{"formula": "manganese copper phosphide MnCuP", "sg": "P4/nmm", "xc": "DFT-r2SCAN", "E_form [eV atom⁻¹]": -0.35}
{"formula": "cubic TiS2", "sg": "Fd-3m", "xc": "DFT-PBE", "E_form [eV atom⁻¹]": -1.28, "experimental value": "TiS2 (P-3m1): formation enthalpy -407 kJ/mol (powder, thermochemical tables of Kubaschewski et al.)"}
{"formula": "TaW3SiP", "sg": "C2", "xc": "DFT-r2SCAN", "E_form [eV atom⁻¹]": -0.23}
{"formula": "lanthanum yttrium sulfide LaYS3", "sg": "Cmcm", "xc": "DFT-r2SCAN", "E_form [eV atom⁻¹]": -2.48}